Simulation summary

compound; symmetry; case; expt.; functional; remark; result
2H-MoTe2; No. 194; (0001) in-plane biaxial strain of -2%; unstrained MoTe2 (P63/mmc): thermal conductivity = 2.5 W/(m K) (single crystal, along c, 300 K, TDTR), thermal conductivity = 19 W/(m K) (single crystal, in the basal plane, 300 K, beam-offset TDTR); r²SCAN+rVV10; -; "lowest zone-center optical phonon frequency (negative if imaginary) 23.92 1/cm; direction-averaged lattice contribution to the thermal conductivity at room temperature 18.76 W m⁻¹ K⁻¹; basal-plane (⊥ c) lattice thermal conductivity at room temperature 26.88 W m⁻¹ K⁻¹; lattice thermal conductivity in the c direction at room temperature 2.516 W m⁻¹ K⁻¹; average lattice thermal conductivity of the isotopically pure crystal at room temperature 20.03 W m⁻¹ K⁻¹"
AsSBr; No. 2; external pressure of 4 GPa; -; rVV10; -; lowest zone-center optical phonon frequency (negative if imaginary) 67.55 1/cm
PtSSe; No. 10; -; -; HSE06+D3(BJ); doubtful: it relaxed to a cell whose proportions differ from the given one's by over 8%; calculated band gap Eg 0.0 eV
GaAlBAs3; No. 156; external pressure of 2.5 GPa; -; GGA-PBEsol; -; "lowest zone-center optical phonon frequency (negative if imaginary) 55.91 1/cm; direction-averaged lattice contribution to the thermal conductivity at room temperature 27.69 W m⁻¹ K⁻¹; basal-plane (⊥ c) lattice thermal conductivity at room temperature 30.95 W m⁻¹ K⁻¹; lattice thermal conductivity in the c direction at room temperature 21.16 W m⁻¹ K⁻¹; average lattice thermal conductivity of the isotopically pure crystal at room temperature 28.15 W m⁻¹ K⁻¹"
SrMgZrPt2; No. 119; -; -; r²SCAN; -; ρ × λ parallel to the c axis 20.47 10⁻¹⁶ Ω m²
BaAl2As2; R-3m; -; -; PET-OMat-S (machine-learned potential); without LO-TO splitting; highest optical phonon frequency at Γ 399 1/cm
Hf2SiGeO8; No. 119; -; -; DFT-LDA; -; formation energy per atom -3.2 eV atom⁻¹
Sr4Ir2Pt2CN3; No. 69; -; -; r²SCAN+SOC; -; density of states within about 0.4 eV of the Fermi energy 0.282 states/eV per atom
HfNb3Si2C6; No. 156; -; -; HSE; -; formation energy per atom 0.0 eV atom⁻¹
chalcopyrite AgAlSe2; -; uniaxial [100] strain of -1%; unstrained AgAlSe2 (I-42d): band gap = 2.55 eV; r²SCAN; -; calculated minimum direct band gap 1.789 eV
TiRhAl5; P4/mmm; -; -; DFT-LDA; -; calculated band gap Eg 0.0 eV
ordered Sn0.3Ge0.3Si0.4; No. 160; -; -; PET-OMat-S (machine-learned potential); -; bulk modulus 56 GPa
AlCo6P4; P-6m2; -; -; PET-OMat-S (machine-learned potential); -; lowest zone-center optical phonon frequency (negative if imaginary) 130.9 1/cm
Ba4Zn2As3P; No. 8; -; -; r²SCAN; -; formation energy per atom -1.2 eV atom⁻¹
Mg3Zr; P4/mmm; -; -; GGA-PBEsol; -; formation energy per atom 0.0 eV atom⁻¹
RbLi2BiBr5Cl; No. 1; -; -; GGA-PBEsol; -; "average electronic part of the relative permittivity 3.303; long-wavelength index of refraction (isotropic average) 1.817"